First-principles data

TiSnSe4, Bi substituting for Se (next to 1 Sn and 2 Ti) in a sheet, 12.5% Bi / DFT-r2SCAN (remark: doubtful) / work function 5.20 eV
BaSrHgAs₂(112̄0) surface in P3m1, slab thickness = 9.2 Å / DFT-PBEsol / surface energy 0.39 J/m2
Sc₃Al₂N₅(1 1 0) surface in I4/mmm, slab thickness = 4.3 Å / optB88-vdW / calculated band gap 1.31 eV
VBC(112̄0) surface in P6̄m2, slab thickness = 4.1 Å / DFT-PBE / calculated band gap 0.00 eV
Al₃AsSb₂ in P3m1, neutral Alᵢ, 36-atom cell, chemical potentials of the pure elements / DFT-PBE (remark: doubtful: it includes the strain energy of another functional's geometry) / formation energy 2.31 eV
W₂Cr₂P₃N in P3m1 / DFT-r2SCAN / density of states within about 0.4 eV of the Fermi level 0.473 states/eV per atom / spin polarisation near the Fermi level -3.62 % / largest spin moment on one atom 2.784 μB
In6As3SbP2 in P31m, (10-10) surface, 6.4 Å film / AM05 / calculated band gap 1.01 eV
InGaAs₂ in Pmn2₁ / DFT-r2SCAN / volume 25.5 Å³/atom
Hf₂ZrTiO₈ in P4̄2m / DFT-PBEsol / static dielectric constant 31.2
Hf2Se3S in P-3m1 / DFT (LDA) / calculated band gap 0.27 eV; vs lab value: Hf2Se3S (alloy, P-3m1): band gap 1.35 eV (300 K, optical absorption edge)
NbW₃S₃Se₅ in Pm / r2SCAN+rVV10 (remark: doubtful: it includes the strain energy of another functional's geometry) / formation energy -0.80 eV/atom
ScIn4GaN6 in C2/m / DFT-PBEsol / lattice constant a 16.71 Å / lattice constant b 3.221 Å / lattice constant c 5.599 Å
Hf₂Ta₃C₅ in R3̄m / PET-OMat-S (machine-learned potential) / elastic constant C44 217.4 GPa / Poisson's ratio (Hill average) 0.221
HgSO₄ (mercuric sulfate), Au_Hg in a sheet, 1 out of 4 / DFT-PBE / net spin moment of the cell 1 μB / largest spin moment on one atom 0.457 μB
TaTi₃ in Fm3̄m / DFT (LDA) / density of states within about 0.4 eV of the Fermi level 1.834 states/eV per atom / largest spin moment on one atom 0.000 μB
alpha-titanium(0001) surface in P6₃/mmc, slab thickness = 4.6 Å / DFT-PBEsol / density of states within about 0.2 eV of the Fermi level 2.027 states/eV per atom
NiSi (nickel monosilicide), (001) thin film, slab thickness of about 11 Å / DFT-PBEsol / lattice constant a 3.353 Å / lattice constant b 5.114 Å / mean distance to the nearest neighbour 2.258 Å / height between the outermost atoms 9.564 Å
PdNi3, (110) film, about 8 Å thick ({111} on the underlying cubic axes), with Pt for the outermost Pd / DFT-PBE / work function 5.16 eV
LiAlSn₂O₆ in R3, neutral Vac_Sn (site 1 of 2), 40-atom cell, chemical potentials of the pure elements / PET-OMat-S (machine-learned potential) / formation energy 8.92 eV
ZrHO in F4̄3m / WC (remark: doubtful: it includes the strain energy of another functional's geometry) / energy of mixing from ZrH2 and ZrO2 in the Fm-3m structure 221.6 meV/atom
PdNiBi₂(112̄0) surface in P3̄m1, slab thickness = 6.3 Å / DFT-PBEsol / density of states within about 0.2 eV of the Fermi level 0.824 states/eV per atom
Ni₂B (dinickel boride) in I4/mcm / DFT-PBE / formation energy -0.29 eV/atom; vs lab value: formation enthalpy -63.8 kJ/mol (tetragonal, 298 K)
alpha-cristobalite-like carbon dioxide(1 0 0) surface in P4₁2₁2, slab thickness = 6.0 Å / PBE0@PBE / ionization energy 10.35 eV
SnGeSeTe in R3m / DFT-PBE / bulk modulus 33 GPa
SiGe in I-4m2, (100) surface, 7.8 Å film, hydrogen-capped / PBE0@PBE / electron affinity 2.81 eV
1T-titanium diselenide in P3̄m1 / DFT (LDA) / formation energy -1.18 eV/atom
CrSi2 in P6422, (0001) surface, 10.5 Å film / DFT-r2SCAN / surface energy 2.00 J/m2
Na₆SbBi(112̄0) surface in P6̄m2, slab thickness = 13.4 Å / DFT-PBEsol (remark: doubtful: the gap is so narrow that the bands may be crossed or inverted) / calculated smallest direct gap 0.041 eV
Li₃Au(1 1 0) surface in Fm3̄m, slab thickness = 8.8 Å / DFT-PBEsol / mean distance to the nearest neighbour 2.678 Å / distance between the film's outermost nuclei 7.262 Å / shortest distance between two atoms 2.636 Å
Ni (nickel), (0001) thin film, ca. 8 Å thick, outermost nickel exchanged for palladium / DFT (LDA) / work function 5.54 eV
stishovite (SiO2) in P42/mnm, (001) surface, 5.4 Å film / DFT-PBEsol / electron affinity 4.00 eV; vs lab value: SiO2 (phase not stated): electron affinity 0.9 eV
SbAs4 in C2/m, neutral As interstitial, 30-atom cell / DFT-PBE / largest shift of a host atom 1.266 Å